DFT results

the study of a defect (r²SCAN+rVV10, against HSE06's band edges) run on Zn₄SiTe₆ (P4̄2₁m, No. 113), point defect Hᵢ finished: mid-gap defect formation energy in the most favourable chemical-potential limit = 1.72 eV, formation energy of H_i⁺ at the VBM = 0.81 eV
r2SCAN run on β-NiZrH (010) surface (Cmcm, No. 63), nonmagnetic calculation finished: work function = 3.63 eV
r²SCAN+rVV10 run on CdPbI₄ (110) surface (C2/m, No. 12) finished: surface energy γ = 0.26 J/m^2
Our DFT code (PBE) run on OV⁰ in 3C-SiC at (+0.8, +0.8, 0)% strain finished: ZPL = 1.291 eV, HR parameter S = 0.957, Stark dipole moment along z = -1.60 D
a learned potential, on slabs that it relaxed and DFT didn't run on NiLiF₄ (C2/m, No. 12) finished: area-weighted surface energy of the Wulff shape (MLIP-relaxed slabs, no DFT relaxation) = 0.39 J/m^2, area fraction of the dominant facet family in the Wulff shape (MLIP-relaxed slabs, no DFT relaxation) = 50 %, flatness of the Wulff polyhedron based on surface slabs relaxed only with a machine-learned force field = 2.54, Wulff shape elongation (MLIP-relaxed slabs, no DFT relaxation) = 1.14, Wulff shape sphericity (MLIP-relaxed slabs, no DFT relaxation) = 0.78
r²SCAN+rVV10 run on LiOH (001) surface (P4/nmm, No. 129) finished: surface energy γ = 0.17 J/m^2
r²SCAN+rVV10 run on Pt₃CaO₄ (221) surface (Pm3̄n, No. 223) finished: surface energy γ = 1.79 J/m^2
VASP (mBJ) run on 1e15 cm⁻³ doped Ga₂AsP of thickness 1.5 µm (remark: an upper limit) finished: log₁₀ of the tunnelling current density J_t at the breakdown voltage = -20 A/cm²
r²SCAN+rVV10 run on Sn₂KCl₅ (I4/mcm, No. 140) finished: calculated band-gap energy = 3.16 eV
VASP (PBEsol with hybrid band edges) run on crystal of WS₂ grown at anion share 1 and a temperature of 800 °C, with tantalum doping of 10^18.5 per cm³ (remark: in holes, at the solubility limit) finished: log10 doping limit (cm⁻³) = 19.09
VASP (mBJ) run on 1e15 cm⁻³ doped Ga₃InP₄ of thickness 0.92 µm (remark: an upper limit) finished: log₁₀ of the tunnelling current density J_t at the breakdown voltage = -20 A/cm²
HSE06+D3 run on BiLi₂Rb₄Sb (Pmma, No. 51) finished: net magnetization = 0.00 μB/atom
PBE run on BaPtGe (P213) finished: mean atomic volume = 26.6 Å^3/atom; vs observed: volume 25.59 Å³/atom (diffraction)
PBE run on BeSrSi (0001) surface (P6₃/mmc, No. 194) finished: work function = 1.89 eV
r2SCAN run on Pd9B (Cm) finished: density ρ = 11.21 g/cm^3, formation energy with respect to competing phases = 28 meV/atom, cohesive energy (E_coh) = 4.42 eV/atom, total DOS at the Fermi energy = 1.13 per eV per atom
PBE run on In₃Hg₂As₃Se₂ (C222₁, No. 20), nonmagnetic calculation finished: E_form = -0.24 eV/atom
Our DFT code (PBE) run on Rh/Ir(111) (ε = −0.3%, T = 100 °C, p = 100 Pa) (remark: counted from water less hydrogen) finished: energy of O* = 0.70 eV
r2SCAN run on GaScO₃ (R3̄, No. 148) finished: hydrogenic donor ionization energy E_D = 174.09 meV, a_B* of a hydrogen-like donor = 2.6 Å, static relative permittivity ε_r screening a point charge = 17.1
r²SCAN+rVV10 run on NbScCa₂Sb₂ (001) surface (P4̄m2, No. 115) finished: work function = 2.38 eV
PBE run on Sn₂CaBa (Pmmn, No. 59) finished: density ρ = 4.87 g/cm^3, cohesive energy (E_coh) = 3.20 eV/atom, total DOS at the Fermi energy = 0.45 per eV per atom
r²SCAN+rVV10 run on InTl₂CsCl₄ (I4mm, No. 107) finished: E_form = -1.42 eV/atom
r²SCAN+rVV10 run on CaAl4O7 (C2/c), gap: HSE06, wavelength: 589, thickness: 500 finished: calculated Kane energy E_P of the lowest direct interband transition = 0.85 eV
r2SCAN run on Ti₃N₄ (C2/c, No. 15) finished: E_form = -1.61 eV/atom
r2SCAN run on Zr3N4 (P63/m) finished: density ρ = 5.21 g/cm^3, cohesive energy (E_coh) = 6.85 eV/atom; vs observed: Zr3N4 (phase not stated): density 5.9 g/cm³
r2SCAN run on BaH2 (P63/mmc) finished: mean atomic volume = 17.1 Å^3/atom; vs observed: BaH2 (Pnma): volume 18.54 Å³/atom (diffraction)
Our DFT code (PBE) run on Pd3Au/Pd(111), 200 °C finished: ε_d − E_F = -1.80 eV, lowest energy of exchange with the subsurface layer = 0.38 eV, atop M–CO stretch frequency = 448 1/cm, thermal desorption temperature = 564 K
r²SCAN, against HSE06's band edges run on Zn₃K₂S₄ (P4̄m2, No. 115), point defect P_{S} finished: acceptor ionization energy of the dopant = 0.88 eV, trap depth of the deepest defect level, relative to the nearest band edge = 0.88 eV
r2SCAN run on Be2SiO4 (I-42d) finished: shear modulus G = 128 GPa, modulus of elasticity = 317 GPa; vs observed: Be2SiO4 (phenacite, R-3): shear modulus 98.9 GPa (single crystal, 298 K, isotropic average)
Our DFT code (PBE) run on +2% strained Pt(111) with a surface layer of Au and a subsurface layer of Rh finished: ε_d − E_F = -3.54 eV, lowest energy of exchange with the subsurface layer = 0.64 eV, deviation of OH above the scaling line = 0.12 eV, overpotential for ORR = 0.688 V
r2SCAN run on PtLa₂CaGe₂ (010) surface (Cmcm, No. 63) finished: surface energy γ = 0.62 J/m^2
r2SCAN run on AgPd₂Re₂ (I4/mmm, No. 139) finished: density ρ = 15.12 g/cm^3, formation energy with respect to competing phases = 103 meV/atom, cohesive energy (E_coh) = 5.19 eV/atom, total DOS at the Fermi energy = 0.65 per eV per atom
r2SCAN run on La2Pa6As7 (Fm-3m), (111) surface finished: surface energy γ = 1.46 J/m^2